Simulation summary

1. Ga4TeSe2S (P3m1): PBE+D3(BJ) volume 24.9 Å³/atom
2. tetragonal NiCoHfSi2 (P4/nmm, No. 129): MACE-MPA-0 (machine-learned potential) volume 13.6 Å³/atom
3. tetragonal NbZr2HfO8 (P-4m2, No. 115), pressure: 4 GPa: PET-MAD-S 1.6 (machine-learned potential) volume 10.8 Å³/atom
4. tetragonal SnHfPb2O6 (P4/mmm, No. 123), pressure: 10 GPa: GGA-PBE volume 13.4 Å³/atom
5. hexagonal W3CsO9 (P6/mmm, No. 191), uniaxially strained by -0.5% along [0001]: SevenNet-l3i5 (machine-learned potential) volume 14.7 Å³/atom
6. trigonal GaPdLiCl6 (P-31c, No. 163): PET-MAD-S 1.6 (machine-learned potential) volume 19.9 Å³/atom
7. trigonal ZnMnAsF (P3m1, No. 156), pressure: 6 GPa: GGA-PBE volume 18.2 Å³/atom
8. cubic As2Pb2O7 (Fd-3m, No. 227): SevenNet-0 (machine-learned potential) volume 13.0 Å³/atom
9. Ge5Sn (I-4m2), +1.5% uniaxial strain along [001]: GGA-PBE volume 26.2 Å³/atom
10. GeSi3 (P3m1), at 0.5 GPa: revPBE volume 21.4 Å³/atom
11. alpha-WSi2, ε_biax = -2.4% in the (001) plane: GGA-PBE volume 13.2 Å³/atom [experiment: unstrained WSi2 (I4/mmm): volume = 13.48 Å³/atom (diffraction)]
12. rhombohedral GaLiO2 (R3m, No. 160): PW91 volume 11.4 Å³/atom [experiment: GaLiO2 (Pna21): volume = 10.75 Å³/atom (diffraction)]
13. Cs2AgBiBr6 (Fm-3m): GGA-PBE volume 37.7 Å³/atom
14. cubic SnLi2 (Fm-3m, No. 225): GGA-PBEsol volume 22.8 Å³/atom
15. tetragonal NiPtCo6 (P4/mmm, No. 123): vdW-DF-cx volume 11.2 Å³/atom
16. PbSnS2 (Pmc21): vdW-DF-cx volume 25.2 Å³/atom